{"formula": "Bi1 La3 O6", "sg": "No. 199", "xc": "r2SCAN, with faces that a learned potential relaxed and DFT didn't", "E_form of a 5 nm particle from MLFF-relaxed slabs not re-relaxed in DFT [eV/atom]": -2.930}
{"formula": "NaNd3MnTi3O12", "sg": "P1", "xc": "r2SCAN+U", "remark": "4f moments left out", "largest atomic magnetic moment [μB]": 4.09, "μ_0M_s [T]": 0.00, "magnetic energy difference ΔE = E_other − EFM (lowest-energy other order) [meV per magnetic atom]": -5}
{"formula": "Ag2CdSiTe2Se2", "sg": "Fmm2", "case": "neutral Se vacancy, Se-rich", "xc": "r2SCAN+rVV10", "ΔEf [eV]": 2.1}
{"formula": "Ge1 O3 Ti1", "sg": "No. 148", "xc": "optB86b-vdW", "E_f [eV/atom]": -2.4}
{"formula": "Sr2GdTaO6 (strontium gadolinium tantalate)", "sg": "No. 14", "case": "(111) slab", "xc": "r2SCAN meta-GGA", "surface energy σ [J/m2]": 1.2}
{"formula": "Au12 La2 Pd5", "sg": "No. 166", "xc": "r2SCAN meta-GGA", "atomic volume [Å³/atom]": 19}
{"formula": "alpha-zinc phosphide", "case": "no spin", "measured": "Zn3P2 (P42/nmc): volume 18.59 Å³/atom (diffraction)", "xc": "r2SCAN meta-GGA", "atomic volume [Å³/atom]": 18}
{"formula": "SnTe (tin telluride)", "sg": "No. 62", "measured": "SnTe (Fm-3m): formation enthalpy -14.5 kcal/mol (298 K)", "xc": "rev-vdW-DF2", "E_f [eV/atom]": -0.3}
{"formula": "N6 Pr5 U1", "sg": "No. 12", "case": "neutral nitrogen monovacancy (V_N), N-rich", "xc": "r2SCAN+rVV10", "ΔEf [eV]": 3.9}
{"formula": "Al1 Ca3 Pt2", "sg": "No. 227", "xc": "r2SCAN meta-GGA", "E_f [eV/atom]": -0.8}
{"formula": "Ag4 In4 O32 Se7 Te1", "sg": "No. 8", "xc": "r2SCAN meta-GGA", "electronic contribution to the dielectric constant from r2SCAN": 3.28}
{"formula": "Cs2Li3GaO4", "sg": "Ibam", "xc": "HSE06 hybrid DFT", "calculated band-gap energy [eV]": 5.5}
{"formula": "Co8 Ir1", "sg": "No. 139", "case": "Cu in dilute solid solution", "xc": "r2SCAN meta-GGA", "ΔH_sol(Cu) [eV]": 0.26, "heat of solution of copper at its solubility limit [eV]": 0.26, "relaxation volume of the Cu solute [Å^3]": -4.1, "change in heat of solution ΔH_sol on going from the elemental reference to saturation [eV]": 0.00}
{"formula": "Mg3 S4 Zn1", "sg": "No. 215", "xc": "r2SCAN meta-GGA", "vertical energy gap from the conduction band edge to the next band up [eV]": 0.58, "smallest separation ΔE_min to the next band for near-edge hole states [eV]": 0.00, "mh* along the lightest direction [m_0]": 1.37, "mh* along the heaviest direction [m_0]": 1.37, "splitting between the spin-up and spin-down valence band maxima [eV]": 0.00, "energy separation to the next band at the valence band maximum [eV]": 0.00}
{"formula": "Ca1 Cs2 Se2", "sg": "No. 72", "xc": "r2SCAN+rVV10", "mass density [g/cm3]": 3.75, "ΔE vs. competing phases [meV atom⁻¹]": 59, "cohesive energy of the solid [eV/atom]": 3.50}
{"formula": "Li4 O5 Sc2", "sg": "No. 160", "xc": "r2SCAN meta-GGA", "mass density [g/cm3]": 2.98, "ΔE vs. competing phases [meV atom⁻¹]": 83, "cohesive energy of the solid [eV/atom]": 5.42}
{"formula": "Cd4 Se3 Te1", "sg": "No. 25", "xc": "derived from HSE06, and from the study of doping limits (r2SCAN+rVV10, against HSE06's band edges)", "energy difference between the n-type and p-type doping limits [eV]": 2.21}
{"formula": "Cd1 Se3 Zn2", "sg": "No. 44", "xc": "r2SCAN+rVV10", "calculated band-gap energy [eV]": 1.5}
{"formula": "Er2MgTe4", "sg": "Fd-3m", "case": "(310) surface", "xc": "r2SCAN+rVV10", "surface energy σ [J/m2]": 0.6}
{"formula": "Th2S3-type titanium(III) oxide", "measured": "Ti2O3 (corundum, R-3c): band gap 0.1 eV (approximate, low-temperature insulating phase)", "xc": "DD-r2SCANH", "calculated band-gap energy [eV]": 0.6}
{"formula": "Ba2 O16 Zr7", "sg": "No. 148", "xc": "r2SCAN meta-GGA", "mass density [g/cm3]": 5.89, "ΔE vs. competing phases [meV atom⁻¹]": 34, "cohesive energy of the solid [eV/atom]": 7.22}
{"formula": "(310)-oriented Cu4 Sn2 Sr1 surface", "sg": "No. 140", "xc": "r2SCAN meta-GGA", "WF [eV]": 3.9}
{"formula": "NaGaO2", "sg": "Pna21", "xc": "r2SCAN+rVV10", "effective mass of electrons [m_0]": 0.37}
{"formula": "CuCdGaS3", "sg": "C2221", "case": "(310) surface, against: water", "xc": "band alignment (HSE06, as a correction to r2SCAN+rVV10)", "HER driving force of conduction-band electrons at pH 7 from HSE06 [eV]": 0.00, "HSE06 driving force for water oxidation at pH 7 [eV]": 0.70, "HSE06 limiting driving force for water splitting at pH 7 on the most stable surface [eV]": 0.00}